Calculated properties

Pb5SnS5Te (Cm) was studied in HSE06 hybrid DFT, where its calculated widest gap near the Fermi level equals 1.450 eV and its calculated gap between filled and empty levels equals 1.450 eV. Niobium substituting for zirconium in a sheet of ZrHf<sub>2</sub>S<sub>4</sub>Se<sub>2</sub> (on 1 of 4 sublattice sites) was studied in TM, where its calculated widest gap near the Fermi level equals 0.653 eV and its calculated gap between filled and empty levels equals 0.143 eV. As substituting for S in a sheet of ZrS2 (1 in 24) was studied in r2SCAN meta-GGA, where its calculated widest gap near the Fermi level equals 1.212 eV and its calculated gap between filled and empty levels equals 0.000 eV. Within DD-RSH-CAM, Ga7AlSe8 (P3m1) is found to have a calculated widest gap near the Fermi level of 2.139 eV and a calculated gap between filled and empty levels of 2.139 eV. Experiment gives undoped B3Si (Imma) a band gap of 2.0 eV (diffuse reflectance). Rh substituting for Si (site 1 of 2) in B3Si (Imma) (1 in 8) was studied in HSE06 hybrid DFT, where its calculated widest gap near the Fermi level equals 0.757 eV, its calculated gap between filled and empty levels equals 0.757 eV, its net spin moment of the cell equals 1 μB and its largest spin moment on one atom equals 0.409 μB. Within LC-ωPBE, HBiSe2O6 (Cmc21) is found to have a calculated widest gap near the Fermi level of 10.04 eV and a calculated gap between filled and empty levels of 10.04 eV. Within RS-DDH, germanium substituting for tantalum in wolframite indium tantalate (P2/c, No. 13) (on 1 of 4 sublattice sites) is found to have a calculated widest gap near the Fermi level of 3.685 eV, a calculated gap between filled and empty levels of 1.189 eV, a net spin moment of the cell of 1 μB and a largest spin moment on one atom of 0.398 μB. yttrium disilicate (P2<sub>1</sub>/m, No. 11) was studied in HISS, where its calculated widest gap near the Fermi level equals 8.053 eV and its calculated gap between filled and empty levels equals 8.053 eV. Within rVV10, a neutral missing aluminum atom (site 1 of 3) in ordered Ga<sub>0.5</sub>Al<sub>0.5</sub>Sb (Pmm2, No. 25) (24-atom supercell) is found to have a calculated widest gap near the Fermi level of 0.208 eV and a calculated gap between filled and empty levels of 0.000 eV. Measurements on undoped Ta2SrLi2O7 (I4/mmm) find a band gap of 3.9 eV (powder, diffuse reflectance). Sulfur substituting for oxygen (5-fold site) in layered perovskite Ta<sub>2</sub>SrLi<sub>2</sub>O<sub>7</sub> (I4/mmm, No. 139) (on 1 of 14 sublattice sites) was studied in MGGAC, where its calculated widest gap near the Fermi level equals 2.423 eV and its calculated gap between filled and empty levels equals 2.423 eV. Silicon substituting for arsenic (site 1 of 7) in Al<sub>4</sub>In<sub>3</sub>As<sub>7</sub> (Cm, No. 8) (on 1 of 21 sublattice sites) was studied in r²SCAN+D4, where its calculated widest gap near the Fermi level equals 1.112 eV and its calculated gap between filled and empty levels equals 0.000 eV. A neutral missing yttrium atom in AgYS<sub>2</sub> (P-42<sub>1</sub>m, No. 113) (32-atom supercell) was studied in HSE06 hybrid DFT (remark: doubtful: the moment doesn't fit the electron count, so bands are partly filled on this k-mesh), where its calculated widest gap near the Fermi level equals 1.917 eV, its calculated gap between filled and empty levels equals 0.000 eV, its net spin moment of the cell equals 2.75 μB and its largest spin moment on one atom equals 0.219 μB. Lead substituting for tin (site 2 of 3) in Sn<sub>3</sub>HfS<sub>5</sub>Se<sub>3</sub> (Pm, No. 6) (on 1 of 9 sublattice sites) was studied in r²SCAN+rVV10, where its calculated widest gap near the Fermi level equals 0.627 eV and its calculated gap between filled and empty levels equals 0.627 eV. When Ge0.8Si0.2 (alloy, Fd-3m) is measured, the band gap is 0.86 eV (single crystal). Within DFT (PBEsol), Ge4Si (Cm) is found to have a calculated widest gap near the Fermi level of 0.333 eV and a calculated gap between filled and empty levels of 0.333 eV. Experiment gives undoped ZnS (4H, P63mc) a band gap of 3.85 eV. Arsenic substituting for zinc (site 2 of 2) in 4H-zinc sulfide (P6<sub>3</sub>mc, No. 186) (on 1 of 16 sublattice sites) was studied in HSE06+SOC, where its calculated widest gap near the Fermi level equals 1.060 eV, its calculated gap between filled and empty levels equals 0.590 eV, its net spin moment of the cell equals 0.994 μB, its largest spin moment on one atom equals 0.333 μB and its largest orbital moment on one atom, in size equals 0.254 μB. cesium hexafluorobromate (R-3m, No. 166) was studied in r2SCAN meta-GGA, where its calculated widest gap near the Fermi level equals 4.061 eV and its calculated gap between filled and empty levels equals 4.061 eV.